Calculated properties

orthorhombic Mo₂RhTa₃ in #65, (0 1 0) slab, 13.4 Å thick film by DFT-PBEsol => density of states within about 0.2 eV of the Fermi level 0.850 states/eV per atom
alpha-arsenic, isolated sheet, number of layers: 2 by HSE06+D3(BJ) => computed smallest direct gap 2.265 eV [experiment: bulk As (Cmce): band gap 0.29 eV (quoted from a scanning tunnelling study)]